First-principles data

[PBE+D4] Cd3F2Br4 in I4/mmm, (100) surface, 4.1 Å film: calculated bandgap energy = 1.6 eV
[PBE] magnesium metasilicate (MgSiO3) in #12: directionally averaged hole effective mass (harmonic mean) = 2.721 m_0, G_VRH = 79.36 GPa, aggregate Young's modulus Y (VRH) = 195.0 GPa, ν (Hill average) = 0.229, speed of sound (longitudinal, polycrystalline) = 8.366 km s⁻¹ [expt.: MgSiO3 (Pbca): Poisson's ratio = 0.215 (295 K, Voigt-Reuss-Hill average of measured elastic constants); MgSiO3 (Pnma): shear modulus = 172.9 GPa (polycrystal, Brillouin scattering); MgSiO3 (bridgmanite, Pnma): longitudinal speed of sound = 10.94 km/s; MgSiO3 (phase not stated): Young's modulus = 90 GPa (ceramic)]
[PET-OMat-S (machine-learned potential)] Li4C2PN3 in #38: volume per atom = 15 Å3/atom
[HSE03] thallium lead triiodide (TlPbI3) in #63, (110) face, 17.5 Å thick layer: ionisation energy = 6.4 eV
[LDA] B2 ZrRu in Pm-3m, (110) surface, 9.1 Å film: density of states within about 0.2 eV of the Fermi energy = 0.776 states/eV per atom
[PBEsol] BaSr4O5 in Immm: calculated bandgap energy = 2.4 eV
[optB88-vdW] InH2F in #123: density of states within about 0.4 eV of the Fermi energy = 0.053 states/eV per atom
[PBEsol] MgCaZnO3 in #156, neutral Zn vacancy (V_Zn), relative to the pure elements, supercell of 24 atoms: ΔEf = 5.6 eV
[PBE] CdZnTe2 in P3m1, (11-20) surface, 4.5 Å film: calculated bandgap energy = 2.4 eV
[PBE] dhcp Al in P63/mmc: lattice constant a = 2.854 angstrom, unit-cell parameter c = 9.381 angstrom, D_calc = 2.709 g/cm^3, mean nearest-neighbor separation = 2.854 angstrom, separation of the closest pair of atoms = 2.854 angstrom [expt.: Al (fcc, Fm-3m): density = 2690 kg/m³]
[PBE] SrPbZrTiO6 in I-4: ΔHf = -2.8 eV atom⁻¹
[rSCAN] AgCrSeTe in #8: max. atomic spin moment ms = 3.137 Bohr magnetons
[BLYP] CaLi2, (10-10) film, approximately 11 Å thick, with Ba on the outermost Ca sites: density of states within about 0.2 eV of the Fermi energy = 0.844 states/eV per atom
[SCAN] HfTiGe2O8 in P-1: volume per atom = 10 Å3/atom
[LDA] ordered Mg0.25Cd0.25Zn0.5O(010) slab in #38, 11.8 Å thick layer: work function Φ = 5.8 eV
[PBE] thortveitite-type indium pyrosilicate(110) slab, 15.7 Å thick layer: mean nearest-neighbor separation = 1.735 angstrom, height difference between the highest and lowest nuclei in the film = 14.87 angstrom, separation of the closest pair of atoms = 1.624 angstrom
[CHGNet 0.3.0 (machine-learned potential)] titanium(IV) oxide (TiO2) in #62, (001) face, 9.0 Å thick layer: E_surf = 0.7 J/m^2 [expt.: TiO2 (rutile, P42/mnm): mean surface energy = 2.2 J/m² (surface enthalpy)]
[PBEsol] ordered NbAs0.25P0.75 in #25, Zr dopant on a Nb site (Zr_Nb) (site 3 of 4), doped with 25% zirconium and biaxially strained by -2% in the (001) plane (tetragonal {001}): density of states within about 0.4 eV of the Fermi energy = 0.520 states/eV per atom
[PBEsol] Ti7NiSi8 in Cm, neutral Ti vacancy (site 4 of 5), 32-atom cell: calculated energy gap between occupied and unoccupied states = 0.000 eV
[RPBE] ordered Sn0.375Ge0.625 in #38: density of states within about 0.4 eV of the Fermi energy = 0.098 states/eV per atom
[LDA] trilithium arsenide (Li3As) in #221, (111) face, 4.5 Å thick layer (remark: doubtful: it includes the strain energy of another functional's geometry): E_surf = 0.5 J/m^2
[PW91] gallium monophosphide (GaP), (110) film, approximately 12 Å thick, with As on the outermost P sites: calculated bandgap energy = 1.1 eV
[r²SCAN] Hf2Au(001) slab in #139, 5.8 Å thick layer: work function Φ = 3.9 eV
[PBE] PdNiGe(010) slab in #38, 5.5 Å thick layer: mean nearest-neighbor separation = 2.398 angstrom, height difference between the highest and lowest nuclei in the film = 4.267 angstrom, separation of the closest pair of atoms = 2.314 angstrom
[PBEsol] ordered In0.5Al0.5P0.5As0.5(010) slab in #6, 14.3 Å thick layer: E_surf = 0.7 J/m^2
[SevenNet-0 (machine-learned potential)] In2Al2N3P in Pmm2, Pb substituting for Al (next to 2 N), 1 in 8 (remark: doubtful: it relaxed to a cell whose proportions differ from the given one's by over 8%): energy of substitution = 2.5 eV
[PBE] lanthanum silver oxysulfide (LaAgOS) in #129, (100) face, 16.4 Å thick layer: conduction band minimum below the vacuum level = 2.9 eV
[r²SCAN] SnGeSiN4, (100) film, roughly 14 angstroms thick, using the ordered phase's crystallographic axes, outermost tin atoms replaced by lead: ionisation energy = 5.4 eV
[optB88-vdW] ordered W0.5Mo0.5Te2 in #187, neutral Mo vacancy (V_Mo), 24-atom supercell at -1.5% equibiaxial strain parallel to (0001), pure elements as reservoirs (remark: doubtful: it includes the strain energy of another functional's geometry): ΔEf = 2.5 eV
[PBEsol] ordered Hf0.5Ti0.5Ge0.5Si1.5 in #5: volume per atom = 15 Å3/atom
[PBE] LuScPt2Bi2 in #160: lattice constant a = 4.673 angstrom, unit-cell parameter c = 22.90 angstrom, D_calc = 11.82 g/cm^3, mean nearest-neighbor separation = 2.833 angstrom, separation of the closest pair of atoms = 2.810 angstrom
[LDA] β-MoB in Cmcm: density of states within about 0.2 eV of the Fermi energy = 0.438 states/eV per atom, avg. Fermi velocity vF = 5.951 10⁵ m/s